Simulation summary

HSE gives Ca3Al2Se6 [R3] a calculated minimum direct band gap of 2.507 eV.
r2SCAN+D3(BJ)+SOC gives Ta2CSe2 [C2/m] a mean density of states in a window of roughly ±0.4 eV centred on EF of 0.206 states/eV per atom.
PET-OMAD-S (machine-learned potential) predicts that TiMoC [Pmn2_1, orthorhombic] has an arithmetic mean of the Voigt and Reuss shear moduli of 108.2 GPa, an E_VRH of 279.3 GPa, a Poisson's ratio (Hill) of 0.291, an isotropic aggregate VP of 7.210 km s⁻¹, a shear sound speed (polycrystalline) of 3.916 km s⁻¹ and a Debye temperature from elastic constants of 564.7 K.
r²SCAN predicts that MnAgF6 [R-3, rhombohedral] has a net magnetic moment μ of 0.5 Bohr magnetons per atom.
SevenNet-l3i5 (machine-learned potential) gives CrB-type YCo a lowest zone-center optical phonon frequency (negative if imaginary) of 85.70 cm-1.
r2SCANh gives Sn3GeO8 [Pmmm, orthorhombic] a calculated VBM–CBM gap of 2.5 eV.
r²SCAN predicts that CdAlPSe [R3m] has an orientationally averaged effective hole mass (harmonic average) of 0.345 m₀, an arithmetic mean of the Voigt and Reuss shear moduli of 31.06 GPa, an E_VRH of 81.09 GPa, an elastic tensor component C11 of 112.8 GPa and an elastic tensor component C12 of 44.17 GPa.
r2SCAN+rVV10 predicts that PbSnO3 [R-3] has a ΔEf of -1.7 eV/atom.
GGA-PBEsol gives Mg3RhCu2 [P-3m1, trigonal] a mean density of states in a window of roughly ±0.2 eV centred on EF of 0.391 states/eV per atom, a ħω_p (directional average) of 6.696 eV, a free-carrier plasma energy in the ab plane of 6.635 eV, a bare c-axis plasma frequency ωp,c of 6.816 eV, a (ρλ)_avg over directions of 8.998 10⁻¹⁶ Ω m² and an in-plane ρλ product of 9.106 10⁻¹⁶ Ω m².
GGA-PBEsol predicts that Mg2PbSnSe4 [Pmm2, orthorhombic] has an orientationally averaged effective hole mass (harmonic average) of 0.277 m₀, an arithmetic mean of the Voigt and Reuss shear moduli of 29.94 GPa, an E_VRH of 76.61 GPa, a Poisson's ratio (Hill) of 0.279 and an isotropic aggregate VP of 4.059 km s⁻¹.
LAK gives Na2Ga2Se3Te [C2, monoclinic] (keeping the Ag2Ga2Se3Te lattice) a calculated minimum direct band gap of 2.817 eV.
PET-OMat-S (machine-learned potential) predicts that AgTaNb2W4 [C2/m, monoclinic] has a B0 of 222 GPa.
r²SCAN gives InGa3P3Sb [P3m1, trigonal] ((11-20) biaxial strain, ε = +1.6%) (remark: without LO-TO splitting) a maximum zone-center phonon frequency (no LO-TO splitting) of 352 cm-1.
HSEsol gives Sc3ZnAl2 [P4/mmm] (-3% biaxial strain in the (110) plane) a calculated VBM–CBM gap of 0.0 eV.
GGA-PBEsol predicts that In6WO12 [R-3, rhombohedral] ((0001) biaxial strain, ε = +1.5%) has a calculated VBM–CBM gap of 1.9 eV.
HSE predicts that PNO [Cc] (-1.5% biaxial strain in the (001) plane) has a calculated VBM–CBM gap of 6.8 eV.
HSE gives wurtzite-derived Zn2PN3 a calculated VBM–CBM gap of 4.2 eV. In experiments on it, the band gap is 3.8 eV (powder, 295 K, diffuse reflectance).
HSE predicts that Cs2KTlCl6 [Fm-3m, cubic] has a calculated VBM–CBM gap of 3.8 eV.
HSE gives CsAcSe2 [P6_3/mmc, hexagonal] ((11-20) plane strained biaxially by +1.6%, remaining dimensions unchanged) a calculated minimum direct band gap of 3.513 eV.
HSE predicts that NbNi4Ga [C2/m, monoclinic] ((010) biaxial strain, ε = -1%) (remark: doubtful: it relaxed to a cell whose proportions differ from the given one's by over 8%) has a mean density of states in a window of roughly ±0.2 eV centred on EF of 0.465 states/eV per atom, a strain energy of 1.071 meV atom⁻¹ and a ⟨σ∥⟩ (tension positive) of -1.134 GPa.
GGA-PBEsol predicts that Ti3Ir2PdAl3 [P-62m, hexagonal] has an elastic tensor component C33 of 243.9 GPa, an elastic tensor component C44 of 96.29 GPa, a Poisson's ratio (Hill) of 0.299, an isotropic aggregate VP of 5.769 km s⁻¹, a shear sound speed (polycrystalline) of 3.088 km s⁻¹ and a Debye temperature from elastic constants of 415.9 K.
GGA-PBEsol gives BeCd2S2Se [I-4m2, tetragonal] an effective mass of electrons of 0.15 m₀.
GW (G0W0 from PBE) predicts that half-Heusler TiCoSb has a calculated minimum direct band gap of 2.084 eV.
PET-MAD-S 1.6 (machine-learned potential) predicts that CdZn3S3Te [P3m1, trigonal] has an elastic tensor component C44 of 21.22 GPa, a Poisson's ratio (Hill) of 0.322, an isotropic aggregate VP of 4.452 km s⁻¹, a shear sound speed (polycrystalline) of 2.279 km s⁻¹ and a Debye temperature from elastic constants of 266.6 K.